DFT results

DFT (r2SCAN) predicts that CdGaNO [Pca2₁] has a mean atomic volume of 13.4 Å3/atom. DD-PBE0 predicts that vanadium(V) oxide [Fdd2] has a calculated widest gap in the density of states around E_F of 5.776 eV and a calculated HOMO-LUMO energy gap ΔE_HL of 5.776 eV. When V2O5 (orthorhombic layered (Pmmn)) is measured, the optical gap is 2.3 eV (single crystal, 300 K, transmission EELS).